Task: estimate the r²SCAN result for vanadium(II) selenide (space group P63/mmc).
Answer: frequency of the highest optical mode at q = 0 neglecting LO–TO splitting 258 cm-1, ratio of strongest-line to total infrared intensity (I_max/I_tot) 53 %, IR intensity of the strongest mode 108 km/mol per formula unit and total IR intensity per unit volume 5.57 km/mol per Å³

As measured, WO3 (P21/c) has a volume of 13.24 Å³/atom (diffraction).
Q: What does HSE give for beta-tungstia (space group Pbcn)?
A: The cell volume per atom is 13.9 Å³ per atom.

Task: estimate the linear response in r2SCAN result for La2Y (space group Cmcm) (spin-orbit: if heavy) (remark: relaxed again to a volume 8% larger than its try's).
Answer: electron-phonon mass enhancement parameter λ at the r2SCAN level, after any spin-orbit coupling correction 1.25

Task: estimate the HSE result for CaSn2O4 (space group Imma).
Answer: computed bandgap 2.23 eV

Task: estimate the r2SCAN+U result for MnFeO2 (space group P-4m2).
Answer: mass per unit volume 4.70 g/cm3 and energy above the lowest-energy combination of other phases 52 meV atom⁻¹

Q: What does r2SCAN+rVV10 give for Li4In11Sb (space group I4/mmm)?
A: The heat of formation is -0.19 eV atom⁻¹.

Q: What does r²SCAN give for MgHf3N4 (space group Pm-3m)?
A: The heat of formation is -1.83 eV atom⁻¹.

Q: What does derived from AMSET without the carriers' screening of phonons (r2SCAN's bands fitted to HSE06's, with spin-orbit coupling), and from the phonons' Boltzmann equation (r2SCAN) give for CuAgP4 (space group P-1) (temperature: 300)?
A: The p-type zT_max at 600 K with κ_lat extrapolated from 300 K is 2.24.

Measurements on PdSe2 (Pbca) find a thermal conductivity of 25.35 W/(m K) (nanostructure, 7.2 nm, in the basal plane, 295 K, micro-Raman thermometry).
Task: estimate the Boltzmann equation in r2SCAN result for palladium diselenide (space group C2/c).
Answer: off-diagonal share of κ_lat at 300 K with the r2SCAN meta-GGA 1.00 %, ratio of largest to smallest principal lattice thermal conductivity at 300 K from the phonon Boltzmann equation at the r²SCAN level 2.33, lattice thermal conductivity along the least conductive direction at 300 K (BTE, r2SCAN) 4.92 W m⁻¹ K⁻¹, mean relative phonon linewidth at 300 K (r2SCAN) 0.6 % and Tr(κ_L)/3 at 300 K from DFT (r2SCAN) and the Boltzmann transport equation 8.26 W m⁻¹ K⁻¹

Q: What does phonons at Γ and the response to a field (r2SCAN) give for RaLa2ZnTe5 (space group I4/mcm) (temperature: 900, bands: hse06, carriers: electrons, doping: 19)?
A: The static dielectric constant ε_s (AMSET input) is 22.3 and the ħω_po is 16 meV.

Q: What does HSE give for Eu2Ta4WMoS12 (space group Amm2)?
A: The computed bandgap is 1.50 eV.

Q: What does Boltzmann equation in the hybrid HSE06 give for Y2O2Te (space group P-3m1) (temperature: 300)?
A: The direction-averaged lattice thermal conductivity κ_lat at 300 K from the HSE06 phonon BTE is 9.93 W m⁻¹ K⁻¹, the lowest principal lattice thermal conductivity (LTC) at 300 K from an HSE06 phonon BTE calculation is 9.35 W m⁻¹ K⁻¹, the HSE06 Boltzmann-transport lattice thermal conductivity anisotropy (highest/lowest direction) at 300 K is 1.09, the HSE06-BTE average phonon linewidth normalized by frequency at 300 K is 1.80 % and the relative coherence contribution to the lattice thermal conductivity at 300 K (BTE, HSE06) is 1.00 %.

Task: estimate the r²SCAN result for TaPdPt2 (space group I4/mmm).
Answer: bulk modulus K 271 GPa

Q: What does r²SCAN give for MoGaAl4 (space group C2221)?
A: The heat of formation is -0.23 eV atom⁻¹.

Q: What does r²SCAN give for LaHS (space group P-6m2)?
A: The cell volume per atom is 18.4 Å³ per atom.

Q: What does r²SCAN give for the MnGe3O8 (010) surface (space group Cmmm)?
A: The VBM depth below vacuum is 7.72 eV.

Task: estimate the r²SCAN result for Mg2CdO3 (space group P-3m1).
Answer: a-axis lattice thermal conductivity at 300 K (r2SCAN, phonon BTE) 11.67 W m⁻¹ K⁻¹, b-axis lattice thermal conductivity at 300 K from the Boltzmann transport equation with r2SCAN 11.67 W m⁻¹ K⁻¹, lattice thermal conductivity κ_L in the c direction at 300 K from the phonon BTE with the r2SCAN functional 8.01 W m⁻¹ K⁻¹, phonon mean free path at 50% cumulative lattice thermal conductivity at 300 K (BTE, r2SCAN) 14.9 nm, Tr(κ_L)/3 of the isotopically pure material at 300 K (BTE, r2SCAN functional) 10.80 W m⁻¹ K⁻¹ and 4ph scattering rate Γ_4ph normalised by the total rate for heat-carrying modes at 300 K (BTE with r2SCAN force constants) 7.1 %

Task: estimate the r2SCAN+rVV10 result for Sn(PO4)F (space group Pnma).
Answer: mass per unit volume 4.41 g/cm3, energy above the lowest-energy combination of other phases -6 meV atom⁻¹ and atomisation energy per atom 5.10 eV atom⁻¹

Q: What does HSE give for Rb2BaPdV2O8 (space group P-1)?
A: The computed bandgap is 3.47 eV.

Q: What does HSE give for SnGeO4 (space group Cmmm)?
A: The computed bandgap is 3.05 eV.

Task: estimate the HSE06, on the structure from r2SCAN+rVV10, of the electrons alone, at long wavelengths result for RbErBeCl6 (space group P3).
Answer: optical birefringence from the HSE06 hybrid functional 0.070 and refractive index from the HSE06 hybrid functional 1.584

Q: What does HSE give for Li4Mg12Al4SiAs12 (space group I23)?
A: The computed bandgap is 1.23 eV.

Q: What does r2SCAN+U give for MgVO2 (space group P4/mmm)?
A: The mass per unit volume is 4.56 g/cm3 and the energy above the lowest-energy combination of other phases is 19 meV atom⁻¹.

Task: estimate the r2SCAN, intrinsic part, bands filled at 300 K result for Nb3WO5 (space group Amm2).
Answer: spin-Hall conductivity (SHC) at the r²SCAN level -183 ħ/e S/cm and collinear spin Hall conductivity from r2SCAN with spins parallel to the spin current 245 ħ/e S/cm